First-principles data

r²SCAN gives Ge3 Ni2 Rh1 Sc3 (Amm2, no. 38) a volume of 15.7 Å³/atom.
PET-OMAD-S (machine-learned potential) gives Ge3 Ni1 Pt2 Zr3 (P3m1, no. 156) (ε_biax = -0.5% in the (112̄0) plane) a volume of 18.3 Å³/atom.
PET-OMat-S (machine-learned potential) predicts that VIrGe (P-42m) has a volume of 16.8 Å³/atom.
r2SCAN+rVV10 predicts that C2 Mo3 (P4/mbm, no. 127) has a volume of 11.0 Å³/atom.
SevenNet-0 (machine-learned potential) gives Ge1 In1 Pt6 (Fmmm, no. 69) a volume of 16.2 Å³/atom.
PBEsol predicts that ordered Zr₀.₅Ti₀.₅O₂ (I4₁md, no. 109) (at p = 3 GPa) has a volume of 11.4 Å³/atom.
r2SCAN+rVV10 gives r-BN a volume of 8.8 Å³/atom. Measurements on BN (F-43m) find a volume of 5.91 Å³/atom (diffraction).
r2SCAN+D3(BJ) predicts that C₁₈H₁₄O₂Se₂ (P1̄, no. 2) has a volume of 10.6 Å³/atom.